Calculated properties

[PBEsol] Tl3PO4 in P63, Sn substituting for P, 1 in 4: energy of substitution = 5.87 eV
[HSE06] Zr2PbC in P63/mmc, neutral Pb vacancy (V_Pb), 32-site supercell, all Δμ = 0 relative to the elemental phases (remark: doubtful: it includes the strain energy of another functional's geometry): defect formation enthalpy ΔHf = 2.09 eV
[PBEsol] Cs2AgAuBr2Cl4 in Fmmm: V/N = 30.0 Å^3/atom
[rMS-RPBEl] FeAl3Si2 in Pbcn: formation energy from the elements = -0.21 eV per atom
[vdW-DF2] Mg2CoBr6 in P-31m, sheet, 1 layer: highest spin magnetic moment among all atomic sites = 2.467 Bohr magnetons
[sX-LDA] Ba3InS4Cl in I4/mcm, neutral In vacancy (V_In), supercell of 36 atoms: computed widest DOS gap near the Fermi level EF = 1.366 eV, computed HOMO-LUMO gap = 1.366 eV, net spin magnetisation per cell = 1 Bohr magnetons, highest spin magnetic moment among all atomic sites = 0.326 Bohr magnetons
[PET-OMat-S (machine-learned potential)] YScAl2N4 in R3m: formation energy from the elements = -1.39 eV per atom
[r²SCAN] PdNi2S4 in I41/amd, Co substituting for Ni, 1 in 8: energy of substitution = -0.44 eV
[LDA] NbWIrO9 in P3, substitutional Cl on the O site (Cl_O) (next to 1 Ir and 1 W), 1-in-27 replacement: DOS near EF (about ±0.4 eV) = 0.334 states/eV per atom
[PBEsol] SnGeSb3O10 in C2 (remark: doubtful: the cell and its end members may not have kept one structure): ΔE_mix vs. C2/m Sn2Sb3O10 and C2/m Ge2Sb3O10 = -0.321 meV per atom
[r²SCAN+rVV10+SOC] IrGaAl4 in I41/amd, (010) surface, 6.3 Å film: DOS near EF (about ±0.2 eV) = 0.452 states/eV per atom
[PBEsol] CsAuNH3 in C2/c, Hg substituting for Au, 1 in 8 (remark: doubtful): net spin magnetisation per cell = 0.331 Bohr magnetons, highest spin magnetic moment among all atomic sites = 0.023 Bohr magnetons
[r²SCAN] CaLaPt4In2 in P-6m2: lattice parameter along the a axis = 4.604 Å, unit cell dimension c = 9.220 Å
[HSE06] ordered Ga0.5Al0.5Sb in C222, neutral Ga self-interstitial (Ga_i), supercell of 24 atoms: computed widest DOS gap near the Fermi level EF = 0.843 eV, computed HOMO-LUMO gap = 0.000 eV
[HISS] InAl2NAs2, (11-20) film, about 8 Å thick (on the ordered crystal's own axes), with Sb for the outermost As: ionisation energy = 5.83 eV
[PET-OMat-S (machine-learned potential)] In2CuMnS4 in I-42m, neutral In vacancy (V_In), 32-site supercell, all Δμ = 0 relative to the elemental phases: defect formation enthalpy ΔHf = -0.75 eV
[HSE06+D3(BJ)] HgSe (mercuric selenide) in Pnma (remark: doubtful: it includes the strain energy of another functional's geometry): formation energy from the elements = -0.22 eV per atom [experimental value: HgSe (F-43m): formation enthalpy -10.4 kcal/mol, or -0.225 eV/atom (298 K)]
[HSE06] Cd2HgSeTe2 in Cmc21: computed widest DOS gap near the Fermi level EF = 0.960 eV, computed HOMO-LUMO gap = 0.960 eV
[r²SCAN] Ir4CuGa3 in I4/mmm: lattice parameter along the a axis = 4.249 Å, unit cell dimension c = 12.00 Å
[TM] Mg4ScSe5 in I4/mmm, substitutional Ca on the Mg site (Ca_Mg) (site 2 of 2), 1-in-20 replacement (remark: doubtful: it includes the strain energy of another functional's geometry): energy of substitution = -1.53 eV
[BLYP+D3] Ag3AsS4 in Pmn21, (100) surface, 3.9 Å film: ionisation energy = 4.89 eV
[r²SCAN] SrTe in P63/mmc, (10-10) surface, 15.9 Å film: CBM depth below vacuum = 3.16 eV [experimental value: SrTe (Fm-3m): electron affinity 2.4 eV (temperature dependence of conductivity and thermionic emission)]
[r²SCAN+SOC] Ta2NbP3(10-10) in R32, 4.9-Å-thick slab (remark: doubtful: it includes the strain energy of another functional's geometry): specific surface energy = 2.44 J m⁻²
[BEEF-vdW] Ti2Pt2NiCuAl2 in P-4m2, substitutional Mn on the Cu site (Mn_Cu), 1-in-4 replacement: DOS near EF (about ±0.4 eV) = 0.588 states/eV per atom